Calculated properties

compound; symmetry; case; theory; remark; atomic volume [Å3/atom]; experiment
trigonal Ga3PAs2; P3m1, #156; -; LDA; -; 21.2; -
PbCaSn2O6; P4/mmm; -; GGA-PBE; -; 13.7; -
orthorhombic ordered W0.25Mo0.75S2; Imm2, #44; -; GFN1-xTB (tight binding); doubtful: it relaxed to a cell whose proportions differ from the given one's by over 8%; 17.6; -
tetragonal intermetallic ThBi2; P4/nmm, #129; -; PET-OMat-S (machine-learned potential); -; 32.5; volume = 31.27 Å³/atom (diffraction)
Cr5Te8; C2/m; -; MACE-MPA-0 (machine-learned potential); doubtful: it relaxed to a cell whose proportions differ from the given one's by over 8%; 25.8; -
Pb4SnSe4Te; R3m; -0.75% biaxial strain in the (0001) plane; GFN1-xTB (tight binding); -; 25.8; -
tetragonal calcium mercury oxide (Ca3HgO4); P4/mmm, #123; -; SevenNet-l3i5 (machine-learned potential); -; 14.4; -
tetragonal Ba2PbGeO6; P4/mmm, #123; -; r²SCAN; -; 13.9; -
rhombohedral Zn2SnGeO6; R3, #146; -; SevenNet-l3i5 (machine-learned potential); -; 10.9; -
BaPbAl4Te8; P422; -3% biaxial strain in the (001) plane; GGA-PBE; -; 32.9; -
rhombohedral NaBrF6; R-3, #148; -; vdW-DF-C09; -; 12.9; -
B2 ScRu; Pm-3m, #221; -; GGA-PBE; -; 16.5; volume = 16.43 Å³/atom (diffraction)
orthorhombic indium gallium aluminum arsenide (InGaAlAs3); Imm2, #44; -; PET-OMAD-S (machine-learned potential); -; 24.5; -
trigonal ordered MoS1.5Se0.5; P3m1, #156; +1.5% uniaxial strain along [1-100]; rev-vdW-DF2; -; 18.8; -
tetragonal ZrSiTe (zirconium silicon telluride); P4/nmm, #129; -0.5% biaxial strain in the (100) plane; PBE+D3(BJ); -; 20.4; unstrained ZrSiTe (P4/nmm): volume = 21.66 Å³/atom (295 K, diffraction)
Cd4HgSe5; Imm2; -; r²SCAN; -; 29.0; -
trigonal lead mercury selenide (Pb2HgSe3); P-3m1, #164; -; GGA-PBE; -; 28.1; -
cubic Fe (elemental iron); Fm-3m, #225; -; PET-OMat-S (machine-learned potential); -; 10.3; volume = 11.58 Å³/atom (diffraction)
rhombohedral manganese zirconium titanium oxide (Mn2ZrTiO6); R3, #146; +1.5% uniaxial strain along [1-100]; rigid-ion Morse (force field); -; 12.0; -
TiFeO3; R3c; -; SevenNet-l3i5 (machine-learned potential); not the ground state; 10.9; TiFeO3 (R-3): volume = 10.53 Å³/atom (diffraction)
Na3As-type trirubidium antimonide; -; -4.5% uniaxial strain along [1-100]; GGA-PBEsol; -; 46.7; -
cubic intermetallic Mo6PtAl; Pm-3, #200; -; GGA-PBEsol; -; 15.1; -
tetragonal Sb2Se; P4/nmm, #129; -; PBE+D3(BJ); -; 25.4; -
orthorhombic nickel monogermanide; -; +3% biaxial strain in the (001) plane; vdW-DF-C09; -; 13.7; unstrained NiGe (Pnma): volume = 13.40 Å³/atom (diffraction)